compound & space group & case & theory & remark & result & experiment \\
\hline
CdGaPS & R3m & - & an independent-particle absorption spectrum (r²SCAN+rVV10, shifted to HSE06's gap) & - & theoretical maximum solar cell efficiency for a film 30 nm thick 4.05 %; calculated energy of the absorption threshold above the fundamental gap 0.06 eV; birefringence at 589 nm 0.066; RI at 589 nm 2.93 & - \\
fcc Cu & - & - & DFT (r2SCAN) & - & modulus of rigidity (G) 58 GPa; E-modulus 154 GPa & shear modulus = 48.3 GPa (fcc), Young's modulus = 117 GPa (fcc) \\
MnPtTeO6 & P-31c & gap: HSE06, wavelength: 589, thickness: 200 & an independent-particle absorption spectrum (r²SCAN+U, shifted to HSE06's gap) & - & calculated energy of the absorption threshold above the fundamental gap 0.05 eV; RI at 589 nm 2.34; birefringence at 589 nm 0.241 & - \\
Y2Ti3O9 & Pna21 & - & hybrid DFT (HSE06) & - & calculated electronic band gap 3.92 eV & - \\
Sc5Si2Bi2 & Cmce & - & the Boltzmann equation for a metal (r²SCAN, scaled by Ziman's formula, with PBEsol's spin-orbit correction) & - & r2SCAN Ziman electron-phonon resistivity at 77 K, SOC-corrected where applicable 10.66 μΩ cm & - \\
Tl4ThSe4 & C2/m & - & HSE06+D3 & - & calculated Eg (direct) 1.93 eV; density 8.48 g/cm3; decomposition energy (negative if stable) -16 meV per atom & - \\
defect chalcopyrite CdAl2Te4 & - & - & ensemble Monte Carlo (on r²SCAN's valleys corrected by HSE06) & - & v_drift (electrons, F = 100 kV/cm) 0.83 10⁷ cm/s & - \\
MgZrN2 & I41/amd & - & Boltzmann equation in r²SCAN & - & proportion of κL due to wave-like phonon tunnelling at room temperature (Boltzmann equation, r2SCAN) 3.62 %; ratio of largest to smallest principal lattice thermal conductivity at room temperature from the phonon Boltzmann equation at the r²SCAN level 1.25; minimum over directions of the lattice thermal conductivity κl at room temperature from r2SCAN Boltzmann transport 10.49 W m-1 K-1; mean relative phonon linewidth at room temperature (BTE, r2SCAN) 1.79 %; average lattice thermal conductivity at room temperature from the Boltzmann transport equation with r2SCAN 12.23 W m-1 K-1 & - \\
B2 FeRh(210) surface & - & - & DFT (r2SCAN) & - & work function 4.27 eV & - \\
Tl2Te3O7 & P-1 & - & r²SCANh & without LO-TO splitting & top zone-centre optical mode 785 cm^-1 & - \\
InAl2N3(110) surface & Cmc21 & - & r²SCAN+rVV10 & - & surface energy 2.26 J m⁻² & - \\
SnSe2(010) surface & Fdd2 & - & DFT (r2SCAN) & - & surface energy 0.24 J m⁻² & - \\
InAlSb2 & R3m & - & hybrid DFT (HSE06) & - & BTE-calculated κ_latt in the direction of easiest heat flow at room temperature (DFT-HSE06) 20.64 W m-1 K-1 & - \\
Fe7Ge5O18 & P1 & - & r²SCAN+U+rVV10 & - & calculated Eg (direct) 0.82 eV; calculated electronic band gap Eg with SOC included 0.77 eV & - \\
Cd3BeTe4 & P-43m & - & DFT (r2SCAN) & - & λ (r2SCAN, 0.1 holes/atom) 0.39; Allen–Dynes log-average phonon frequency (0.1 holes/atom, r2SCAN) 8.3 meV; r2SCAN superconducting transition temperature from anisotropic theory with 0.1 holes per atom 0.3 K; r2SCAN superconducting transition temperature at a doping of 0.1 holes per atom 0.3 K & - \\
MgV4W5 & P4/mmm & - & DFT (r2SCAN) & - & bulk modulus 195 GPa & - \\
YZrB4 & P6/mmm & - & DFT (r2SCAN) & - & magnetization M 0.00 μ_B/atom & - \\
ZrTi2 & P6/mmm & - & DFT (r2SCAN) & - & density 5.27 g/cm3; decomposition energy (negative if stable) 32 meV per atom; atomisation energy per atom 4.97 eV/atom; Fermi-level density of states 0.80 per eV per atom & - \\
adamite (Zn2(AsO4)(OH)) & - & - & r²SCANh & - & V/N 11.8 Å³/atom & volume = 11.88 Å³/atom (diffraction) \\
RbPrO2 & R-3m & - & DFT (r2SCAN) & - & density 5.56 g/cm3; decomposition energy (negative if stable) -106 meV per atom & - \\
TlSn4S8 & C2/m & - & r²SCAN+rVV10 & - & ΔHf -0.48 eV/atom & - \\
Al8SbAs7 & F-43m & - & DFT (r2SCAN) & - & highest principal lattice thermal conductivity (LTC) at room temperature from an r2SCAN phonon BTE calculation 57.05 W m-1 K-1; r2SCAN isotope effect P = (κ_pure − κ_nat)/κ_nat on the lattice thermal conductivity at room temperature 1.13 % & - \\
ScAl3N4 & Pmn21 & - & hybrid DFT (HSE06) & - & calculated electronic band gap 5.06 eV & - \\
ZnInGaO4(10-17) surface & R3m & - & DFT (r2SCAN) & may be polar & surface energy 1.57 J m⁻² & - \\